When In$_{2}$TeSe$_{2}$ (No. 160) is calculated with r2SCAN+rVV10, the cell volume per atom is 29.7 Å³/atom.
We ran DFT-r2SCAN on BeHfF$_{6}$ (No. 63) and found that its cell volume per atom is 13.8 Å³/atom.
When CaZnAsF (No. 129) is calculated with r2SCAN+rVV10, the cell volume per atom is 17.1 Å³/atom.
When TaO(PO4) (Imm2) is calculated with DFT-r2SCAN, the cell volume per atom is 11.8 Å³/atom. As measured, TaO(PO4) (P21/c) has a volume of 14.08 Å³/atom (diffraction).
We ran DFT-r2SCAN on Fe$_{2}$N (No. 164) and found that its cell volume per atom is 10.2 Å³/atom. In experiments on Fe2N (P-31m), the volume is 9.75 Å³/atom (diffraction).
We ran r2SCAN+rVV10 on PbSbTe (P4/nmm) (no spin) and found that its cell volume per atom is 32.0 Å³/atom.
When K2S3 (Cmc21) is calculated with DFT-r2SCAN, the cell volume per atom is 27.2 Å³/atom. Experimentally, K2S3 (Cmc21) has a volume of 27.08 Å³/atom (diffraction).
When NaIn$_{2}$AlF$_{6}$ (No. 225) is calculated with DFT-HSE06, the cell volume per atom is 14.8 Å³/atom.
When FeIn2GaSe4 (P1) is calculated with r2SCAN+rVV10, the cell volume per atom is 25.9 Å³/atom.
We ran r2SCAN+rVV10 on PbInI$_{5}$ (No. 85) and found that its cell volume per atom is 43.3 Å³/atom.
We ran DFT-PBEsol on MgPd$_{3}$In (No. 107) and found that its cell volume per atom is 15.9 Å³/atom.
We ran r2SCAN+rVV10 on LuAgSe$_{2}$ (No. 109) and found that its cell volume per atom is 23.2 Å³/atom.
We ran DFT-r2SCAN on Ru$_{3}$RhB$_{6}$ (No. 187) and found that its cell volume per atom is 9.4 Å³/atom.
We ran DFT-PBE on CaOs$_{2}$Si$_{2}$ (No. 139) and found that its cell volume per atom is 17.2 Å³/atom.
We ran r2SCAN+rVV10 on TlIn$_{2}$GaSe$_{4}$ (No. 23) and found that its cell volume per atom is 26.6 Å³/atom.
We ran DFT-HSE06 on CsClF4 (Cmmm) and found that its cell volume per atom is 20.9 Å³/atom.
We ran DFT-r2SCAN on ThWO$_{4}$(TeO$_{3}$) (No. 14) and found that its cell volume per atom is 13.6 Å³/atom. In experiments on ThWO4(TeO3) (P21/c), the volume is 13.47 Å³/atom (293 K, diffraction).
When Na2Sr2Hg (P4/mmm) is calculated with DFT-PBEsol, the cell volume per atom is 36.8 Å³/atom.
We ran DFT-r2SCAN on ScCoC (P42/mmc) and found that its cell volume per atom is 13.0 Å³/atom.
We ran DFT-r2SCAN on Mo$_{3}$O$_{9}$·H$_{2}$O (No. 1) and found that its cell volume per atom is 12.0 Å³/atom.
We ran DFT-r2SCAN on La$_{3}$Y$_{2}$Si$_{3}$ (No. 193) and found that its cell volume per atom is 27.8 Å³/atom.
When Sr$_{6}$HgIn$_{4}$ (No. 123) is calculated with DFT-r2SCAN, the cell volume per atom is 35.9 Å³/atom.
When Ba$_{5}$Ga$_{5}$Bi (No. 187) is calculated with DFT-r2SCAN, the cell volume per atom is 31.4 Å³/atom.
When Ag$_{3}$YCl$_{6}$ (No. 148) is calculated with DFT-r2SCAN, the cell volume per atom is 25.1 Å³/atom.